1. Ca2AgN (Cmcm): r²SCAN shear modulus 33.1 GPa, Young's modulus 82.7 GPa, Poisson ratio 0.25, density 4.16 g/cm³, hydrostatic bulk modulus 54.5 GPa, universal anisotropy index 0.13
2. Ag<sub>3</sub>RuY<sub>4</sub> (P4/mmm): r²SCAN shear modulus 31.5 GPa, Young's modulus 83.5 GPa, Poisson ratio 0.33, density 7.14 g/cm³, hydrostatic bulk modulus 80.4 GPa, universal anisotropy index 0.13
3. MoW<sub>2</sub>NbB<sub>4</sub> (Amm2): r²SCAN shear modulus 210 GPa, Young's modulus 519 GPa, Poisson ratio 0.24, density 11.8 g/cm³, hydrostatic bulk modulus 328 GPa, universal anisotropy index 0.14
4. wurtzite BAs (P6<sub>3</sub>mc): r²SCAN shear modulus 139 GPa, Young's modulus 314 GPa, Poisson ratio 0.13, density 5.21 g/cm³, hydrostatic bulk modulus 141 GPa, universal anisotropy index 0.14 [measured: BAs (cubic, F-43m): Young's modulus 388 GPa (single crystal), Poisson's ratio 0.22, bulk modulus 142 GPa (single crystal); BAs (zincblende, F-43m): shear modulus 128 GPa (single crystal, averaged), density 5.22 g/cm³ (300 K)]
5. GaRh<sub>2</sub>Mg (P4/mmm): r²SCAN shear modulus 89.9 GPa, Young's modulus 228 GPa, Poisson ratio 0.27, density 8.86 g/cm³, hydrostatic bulk modulus 162 GPa, universal anisotropy index 0.05
6. CeBaO<sub>3</sub> (Pnma): r²SCAN shear modulus 50.7 GPa, Young's modulus 133 GPa, Poisson ratio 0.31, density 6.30 g/cm³, hydrostatic bulk modulus 120 GPa, universal anisotropy index 0.03 [measured: density 6.355 g/cm³ (perovskite type, X-ray cell volume)]
7. Ag<sub>3</sub>PdY<sub>4</sub> (Pmm2): r²SCAN shear modulus 15.6 GPa, Young's modulus 43.7 GPa, Poisson ratio 0.40, density 6.78 g/cm³, hydrostatic bulk modulus 71.4 GPa, universal anisotropy index 5.9
8. Sn<sub>6</sub>V<sub>6</sub>Hf (P6/mmm): r²SCAN shear modulus 85.4 GPa, Young's modulus 205 GPa, Poisson ratio 0.20, density 8.41 g/cm³, hydrostatic bulk modulus 113 GPa, universal anisotropy index 0.05
9. ThPbCs<sub>2</sub>S<sub>4</sub> (P2/m): r2SCAN+rVV10 shear modulus 21.8 GPa, Young's modulus 55.5 GPa, Poisson ratio 0.27, density 5.46 g/cm³, hydrostatic bulk modulus 41.0 GPa, universal anisotropy index 0.75
10. CoCrP<sub>2</sub>O<sub>8</sub> (P2<sub>1</sub>/m): r2SCAN+U shear modulus 63.7 GPa, Young's modulus 150 GPa, Poisson ratio 0.18, density 3.81 g/cm³, hydrostatic bulk modulus 75.8 GPa, universal anisotropy index 0.18
11. Bi<sub>2</sub>Sb<sub>2</sub>S<sub>3</sub> (R-3m): r2SCAN+rVV10 shear modulus 20.5 GPa, Young's modulus 51.5 GPa, Poisson ratio 0.26, density 6.48 g/cm³, hydrostatic bulk modulus 28.7 GPa, universal anisotropy index 3.1
12. Al<sub>2</sub>Cu<sub>3</sub>Ca (P6/mmm): r²SCAN shear modulus 52.6 GPa, Young's modulus 133 GPa, Poisson ratio 0.26, density 4.91 g/cm³, hydrostatic bulk modulus 91.3 GPa, universal anisotropy index 0.28
13. Zn<sub>5</sub>Rh<sub>6</sub>Sb (Immm): r²SCAN shear modulus 85.2 GPa, Young's modulus 223 GPa, Poisson ratio 0.31, density 10.7 g/cm³, hydrostatic bulk modulus 194 GPa, universal anisotropy index 0.35
14. CaIrIn2 (Cmcm): r²SCAN shear modulus 28.0 GPa, Young's modulus 74.9 GPa, Poisson ratio 0.34, density 8.58 g/cm³, hydrostatic bulk modulus 75.6 GPa, universal anisotropy index 2.9
15. Pd<sub>2</sub>AgO<sub>4</sub> (Fd-3m): r²SCAN shear modulus 13.6 GPa, Young's modulus 39.6 GPa, Poisson ratio 0.46, density 7.20 g/cm³, hydrostatic bulk modulus 150 GPa, universal anisotropy index 3.0
16. Sb<sub>4</sub>O<sub>5</sub>Br<sub>2</sub> (P2<sub>1</sub>/c): r²SCAN shear modulus 17.0 GPa, Young's modulus 43.3 GPa, Poisson ratio 0.28, density 5.18 g/cm³, hydrostatic bulk modulus 29.8 GPa, universal anisotropy index 2.0
17. GdGa2 (P6/mmm): r²SCAN shear modulus 63.2 GPa, Young's modulus 150 GPa, Poisson ratio 0.19, density 7.72 g/cm³, hydrostatic bulk modulus 77.5 GPa, universal anisotropy index 0.17
18. K<sub>2</sub>P<sub>3</sub> (Fmmm): r2SCAN+rVV10 shear modulus 11.4 GPa, Young's modulus 28.9 GPa, Poisson ratio 0.27, density 2.03 g/cm³, hydrostatic bulk modulus 20.9 GPa, universal anisotropy index 0.28
19. SnAgScCa (F-43m): r²SCAN shear modulus 30.0 GPa, Young's modulus 77.4 GPa, Poisson ratio 0.29, density 5.50 g/cm³, hydrostatic bulk modulus 61.4 GPa, universal anisotropy index 0.41
20. La<sub>3</sub>SeS<sub>2</sub> (Immm): r2SCAN+rVV10 shear modulus 39.4 GPa, Young's modulus 102 GPa, Poisson ratio 0.30, density 5.92 g/cm³, hydrostatic bulk modulus 83.2 GPa, universal anisotropy index 3.0
21. CsCl-type InLa (Pm-3m): r²SCAN shear modulus 22.2 GPa, Young's modulus 58.2 GPa, Poisson ratio 0.31, density 6.80 g/cm³, hydrostatic bulk modulus 51.6 GPa, universal anisotropy index 3.4
22. CaPd3Ti4O12 (Im-3): r²SCAN shear modulus 107 GPa, Young's modulus 279 GPa, Poisson ratio 0.30, density 5.86 g/cm³, hydrostatic bulk modulus 232 GPa, universal anisotropy index 0.13
23. Zn2TeS (Cm): r²SCAN shear modulus 29.7 GPa, Young's modulus 76.8 GPa, Poisson ratio 0.29, density 5.08 g/cm³, hydrostatic bulk modulus 61.3 GPa, universal anisotropy index 0.76
24. Ta4NbW5 (P4/mmm): r²SCAN shear modulus 71.6 GPa, Young's modulus 196 GPa, Poisson ratio 0.37, density 17.1 g/cm³, hydrostatic bulk modulus 253 GPa, universal anisotropy index 0.14
25. CoNiTe<sub>6</sub> (R-3): r²SCAN shear modulus 22.9 GPa, Young's modulus 61.9 GPa, Poisson ratio 0.35, density 7.72 g/cm³, hydrostatic bulk modulus 69.0 GPa, universal anisotropy index 2.4
26. C4H8N2O3 (P21): r2SCAN+rVV10 shear modulus 13.3 GPa, Young's modulus 34.4 GPa, Poisson ratio 0.29, density 1.66 g/cm³, hydrostatic bulk modulus 23.2 GPa, universal anisotropy index 3.5
27. MgLaB<sub>12</sub> (P4/mmm): r²SCAN shear modulus 60.6 GPa, Young's modulus 162 GPa, Poisson ratio 0.34, density 3.46 g/cm³, hydrostatic bulk modulus 167 GPa, universal anisotropy index 15
28. Sn<sub>4</sub>Ga<sub>3</sub>MgBa<sub>2</sub> (P-4m2): r²SCAN shear modulus 20.6 GPa, Young's modulus 53.6 GPa, Poisson ratio 0.30, density 5.86 g/cm³, hydrostatic bulk modulus 44.2 GPa, universal anisotropy index 0.55
29. Au<sub>4</sub>AgBa<sub>2</sub>Si<sub>3</sub> (P-4m2): r²SCAN shear modulus 25.3 GPa, Young's modulus 69.1 GPa, Poisson ratio 0.36, density 9.49 g/cm³, hydrostatic bulk modulus 83.9 GPa, universal anisotropy index 0.17
30. ordered ScIn<sub>0.75</sub>Al<sub>0.25</sub> (P4/mmm): r²SCAN shear modulus 44.5 GPa, Young's modulus 111 GPa, Poisson ratio 0.25, density 5.32 g/cm³, hydrostatic bulk modulus 74.2 GPa, universal anisotropy index 0.90
31. Zr3CoAl3Ge2 (P-62m): r²SCAN shear modulus 77.0 GPa, Young's modulus 193 GPa, Poisson ratio 0.25, density 6.10 g/cm³, hydrostatic bulk modulus 130 GPa, universal anisotropy index 0.45
32. perovskite ZnNaF<sub>3</sub>: r²SCAN shear modulus 35.0 GPa, Young's modulus 91.6 GPa, Poisson ratio 0.31, density 4.18 g/cm³, hydrostatic bulk modulus 78.5 GPa, universal anisotropy index 0.12 [measured: bulk modulus 64.98 GPa (powder, synchrotron X-ray diffraction in a diamond anvil cell)]